At the CHGNet 0.3.0+D3(BJ) (machine-learned potential) level, lanthanum palladium oxide (La4PdO8) [Cmmm, #65] (remark: without LO-TO splitting) shows a highest zone-center phonon of 671 cm-1.

According to PBEsol+DMFT, manganese rhodium selenide (MnRh2Se4) [C2/m, #12] (on the lattice of CoRh2Se4) has a calculated band gap of 0.00 eV.

According to non-SCC DFTB (tight binding), moganite (silica) [C2/c, #15] (+4.5% shear strain between [010] and [001]) has an energy relative to the unstrained cell of 0.040 meV/atom and a shear stress of 0.037 GPa.

According to DFT (PBEsol), the Ru-Ag compound Ru8Ag [I4/mmm, #139] has a volume of 13.7 Å³/atom.

At the DFT (PBEsol) level, RaAs2O6 [P-31m] (+2.4% uniaxial strain along [1-100]) shows an electron effective mass of 0.40 m_e.

According to PET-OMAD-S+D3(BJ) (machine-learned potential), SiSSe [P2_1/c, #14] (+1% uniaxial strain along [001]) has a volume of 22.7 Å³/atom.

At the hybrid DFT (HSE06) level, strontium titanium vanadium oxide (SrTiV2O8) [P-3m1, #164] (+2.4% biaxial strain in the (11-20) plane) shows a lattice constant a of 5.565 Å, a lattice constant c of 6.891 Å, a density of 3.353 g/cm³, a mean distance to the nearest neighbour of 1.791 Å, a shortest distance from V to its first shell of neighbours of 1.628 Å and a longest distance from V to its first shell of neighbours of 1.737 Å.

At the hybrid DFT (HSE06) level, cubic BaFeO3 [Pm-3m, #221] (-1.2% uniaxial strain along [111]) shows a density of states within about 0.2 eV of the Fermi level of 0.074 states/eV per atom, a spin polarisation near the Fermi level of 99.99 % and a largest spin moment on one atom of 3.741 μB.

According to DFT (PBEsol), the Lu-Ag compound LuAg5 [C2/m, #12] has a density of states within about 0.2 eV of the Fermi level of 0.376 states/eV per atom, a shear modulus (Hill average) of 28.38 GPa, a Young's modulus (Hill average) of 78.06 GPa, a Poisson's ratio (Hill average) of 0.375, a longitudinal speed of sound in a polycrystal of 3.594 km/s and a transverse speed of sound in a polycrystal of 1.607 km/s.

At the DFT (PBEsol) level, KBaAs [P-62m] shows a volume of 33.9 Å³/atom.

According to TASK, calcium tin chloride (CaSnCl4) [C2/m, #12] (remark: doubtful) has a hole mass (harmonic mean over directions) of 1.262 m_e.

According to HSEsol, AgCuCdSiTe4 [I-4] has a calculated band gap of 1.07 eV.

At the DFT (r2SCAN) level, GaAl2P2As [P3m1] shows a volume of 21.2 Å³/atom.

At the DFT (PBEsol) level, the Ta-Cu compound TaCu5 [P-62m, #189] shows a calculated band gap of 0.00 eV.

At the DFT (PBEsol) level, nickel cadmium phosphide (Ni5CdP) [P4/mmm, #123] shows a lowest optical phonon at the zone centre (negative if imaginary) of 118.6 cm⁻¹.

According to DFT (r2SCAN), cadmium tin sulfide (CdSnS) [P3m1, #156] (+2.4% biaxial strain in the (0001) plane, other dimensions held) has a density of states within about 0.2 eV of the Fermi level of 0.302 states/eV per atom, a mean Fermi velocity of 6.622 10⁵ m/s, an energy relative to the unstrained cell of 5.558 meV/atom and a mean in-plane stress, positive in tension of 1.700 GPa.

At the DFT (r2SCAN) level, the Ni-In compound NiIn5 [I4/mcm, #140] shows a lattice constant a of 7.022 Å, a lattice constant c of 10.82 Å, a density of 7.876 g/cm³, a mean distance to the nearest neighbour of 2.832 Å, a shortest distance from Ni to its first shell of neighbours of 2.706 Å and a longest distance from Ni to its first shell of neighbours of 2.895 Å.

At the DFT (PBEsol) level, the U-Pt-Ag compound UPt4Ag [F-43m, #216] (remark: doubtful: the cells may be in different spin or electronic states, so their differences needn't come from the stated change) shows a formation energy of -0.48 eV/atom.

According to OFR2, magnesium potassium tin sulfide (MgK2SnS4) [P-42m, #111] (on the lattice of MgAg2SnS4) has a hole mass (harmonic mean over directions) of 2.032 m_e.

According to hybrid DFT (HSE06), SrMnTeO6 [P312] has a bulk modulus of 110 GPa.

At the hybrid DFT (HSE06) level, the Co-Ni-Pt compound Co5Ni3Pt2 [Amm2, #38] (+6.75% shear strain between [010] and [001]) shows a magnetic moment of 1.35 μB/atom.

At the hybrid DFT (HSE06) level, cadmium mercury telluride (Cd5Hg2Te7) [R3m, #160] shows a calculated band gap of 0.84 eV.

At the rSCAN level, the Nb-Ru-Co-Al compound NbRu5CoAl5 [I-4m2, #119] (remark: doubtful: it includes the strain energy of another functional's geometry) shows a formation energy of -0.68 eV/atom.

At the hybrid DFT (HSE06) level, Gd2Mn2O7 [C2/m] (-2.4% uniaxial strain along [100]) shows a magnetic moment of 1.82 μB/atom.

According to mTASK, MnSe [P-3m1] has a magnetic moment of 0.00 μB/atom.

At the DFT (r2SCAN) level, 2H-molybdenum ditelluride [P6_3/mmc, #194] shows a calculated smallest direct gap of 1.080 eV. When it is measured, the smallest direct gap is 1.06 eV (spectroscopic ellipsometry).

According to SCAN, the Nb-V compound Nb5V2 [R-3m, #166] has a density of states within about 0.2 eV of the Fermi level of 1.478 states/eV per atom.

At the HSEsol level, CaMg5As4 [P-3m1] shows an electron effective mass of 0.33 m_e.

According to DFT (r2SCAN), the Mn-Ga-Al compound MnGa2Al6 [P-62c, #190] has a density of states within about 0.4 eV of the Fermi level of 0.282 states/eV per atom.

At the DFT (PBEsol) level, In6P4AsSb [P3m1] shows a volume of 27.3 Å³/atom.

According to SG4, Ga6N3PAs2 [P3m1] has a density of states within about 0.4 eV of the Fermi level of 0.090 states/eV per atom.

At the hybrid DFT (HSE06) level, MgCd5S3Te3 [P3m1, #156] shows a calculated band gap of 0.97 eV.